CH6N6O5 (P-1): theory against experiment

Volume. Calculations give 8.46 Å³/atom with r2SCAN+rVV10. In the lab it is 9.10 Å³/atom (293 K, diffraction).